{"compound": "CaMn(CO3)2", "space_group": "R-3", "method": "r2SCAN+U", "magnetic moment [μ_B/atom]": 0.00}
{"compound": "HgTh2N2S2", "space_group": "C2/m", "method": "r2SCAN+rVV10", "calculated Eg [eV]": 1.67}
{"compound": "tetragonal BaO2", "space_group": "I4/mmm", "method": "HSE06", "formation energy per atom [eV per atom]": -1.91, "experimental value": "formation enthalpy -629.7 kJ/mol (298 K)"}
{"compound": "Rb2TlInH4", "space_group": "Amm2", "method": "HSE06", "magnetic moment [μ_B/atom]": 0.00}
{"compound": "Li3BeH5", "space_group": "P-43m", "method": "PBEsol, harmonic", "lowest Γ-point optical phonon frequency (PBEsol, negative if imaginary) [cm-1]": 224, "highest zone-centre vibrational frequency in PBEsol neglecting LO–TO splitting [cm-1]": 1796, "PBEsol frequency of the softest cell-doubling mode (negative values denote imaginary modes) [cm-1]": -119, "most negative phonon frequency (PBEsol, 0 if no imaginary modes) [cm-1]": -119, "maximum phonon frequency (PBEsol) [cm-1]": 1826}
{"compound": "KFeO2", "space_group": "P3_221", "method": "r2SCAN+U", "maximum magnetic moment on an individual atom [μ_B]": 3.66, "spontaneous magnetization [T]": 0.00, "magnetic energy difference ΔE = E_other − EFM (lowest-energy other order) [meV per magnetic atom]": -345, "experimental value": "KFeO2 (Pbca): ordered moment 3.91 μB (for Fe)"}
{"compound": "Sc3Ir9B4", "space_group": "R-3m", "method": "PBE", "magnetic moment [μ_B/atom]": 0.05}
{"compound": "PaNiP", "space_group": "I4_1md", "method": "r2SCAN", "magnetic moment [μ_B/atom]": 0.00}
{"compound": "NbOs2Ir", "space_group": "Cmcm", "system": "(001) surface plane", "method": "r2SCAN", "specific surface energy [J m-2]": 2.73}
{"compound": "BeCN2", "space_group": "I-4m2", "method": "DD-r2SCANH", "calculated Eg [eV]": 6.39}
{"compound": "aragonite CaCO3", "method": "HSE06", "calculated Eg [eV]": 6.22}
{"compound": "TlNiO3", "space_group": "R3", "method": "r2SCAN+U+rVV10", "calculated Eg [eV]": 0.18}
{"compound": "LiTaN2", "space_group": "P3m1", "method": "r2SCAN", "magnetic moment [μ_B/atom]": 0.00}
{"compound": "RbCuMn3S4", "space_group": "Cmme", "method": "r2SCAN", "ρ_calc [g/cm³]": 3.30, "formation energy with respect to competing phases [meV/atom]": 44, "atomisation energy per atom [eV per atom]": 3.94}
{"compound": "NaFeAs", "space_group": "P4/nmm", "method": "PBEsol", "magnetic moment [μ_B/atom]": 0.00}
{"compound": "LiGeP", "space_group": "P6_3mc", "method": "r2SCAN+rVV10", "remark": "without LO-TO splitting", "maximum zone-center phonon frequency (no LO-TO splitting) [cm-1]": 380}